When Ga2AlN3 [P3m1] (+1% biaxial strain in the (0001) plane) is calculated with PBE0@PBE, the calculated smallest direct gap is 4.194 eV. Experimentally, Ga2AlN3 (alloy, P63mc) has a band gap of 4.09 eV (film, photoluminescence peak).
We ran HSE06@PBE on rutile germanium(IV) oxide (+1% biaxial strain in the (001) plane) and found that its calculated smallest direct gap is 3.306 eV. Experimentally, unstrained GeO2 (rutile, P42/mnm) has a band gap of 4.68 eV (10 K, optical absorption).
When AlBP2 [R3m] (-1.5% biaxial strain in the (11-20) plane, other dimensions held) is calculated with PBE0@PBE, the calculated smallest direct gap is 3.005 eV.
We ran GW (G0W0 from PBE) on InGa3As4 [P-4m2] and found that its calculated smallest direct gap is 0.849 eV. Experiment gives In0.25Ga0.75As (alloy, F-43m) a band gap of 1.18 eV (film, strained on GaAs, optical measurement).
We ran HSE06@PBE on Ga2AlP3 [I-4m2] and found that its calculated smallest direct gap is 2.506 eV.
When CdHgS2 [P3m1] (at 2 GPa) is calculated with DFT-LDA, the calculated smallest direct gap is 0.160 eV.
When In2AlP3 [I-4m2] is calculated with DFT (PBEsol), the calculated smallest direct gap is 1.263 eV.
When Nowotny–Juza lithium zinc arsenide (-2% biaxial strain in the (001) plane) is calculated with HSE06@PBE, the calculated smallest direct gap is 1.647 eV. When unstrained LiZnAs (F-43m) is measured, the band gap is 1.51 eV.
We ran HSE06 hybrid DFT on zinc monoxide [F-43m] (+2.25% biaxial strain in the (001) plane) and found that its calculated smallest direct gap is 2.285 eV. When unstrained ZnO (zinc blende, F-43m) is measured, the band gap is 3.27 eV.
We ran mBJ on zinc-blende ZnSe [F-43m] and found that its calculated smallest direct gap is 2.868 eV. When it is measured, the band gap is 2.58 eV (sphalerite, at Γ).
We ran r2SCAN meta-GGA on anatase TiO2 [I41/amd] (+2% biaxial strain in the (001) plane) and found that its calculated smallest direct gap is 2.768 eV. Measurements on unstrained TiO2 (anatase, I41/amd) find a smallest direct gap of 3.5 eV.
When antifluorite dilithium selenide is calculated with DFT (PBEsol), the calculated smallest direct gap is 3.297 eV.
We ran SCAN on zinc-blende aluminium antimonide (+3% uniaxial strain along [001], other dimensions held) and found that its calculated smallest direct gap is 1.533 eV. When unstrained AlSb (zincblende, F-43m) is measured, the smallest direct gap is 2.3 eV (0 K, at zone centre).
We ran r2SCAN meta-GGA on YAlN2 [P3m1] and found that its calculated smallest direct gap is 2.933 eV.
When InBN2 [P-4m2] (+1% biaxial strain in the (110) plane, other dimensions held) is calculated with GW (G0W0 from PBE), the calculated smallest direct gap is 1.425 eV.
We ran HSE06@PBE on rock-salt CsF [Fm-3m] and found that its calculated smallest direct gap is 7.712 eV.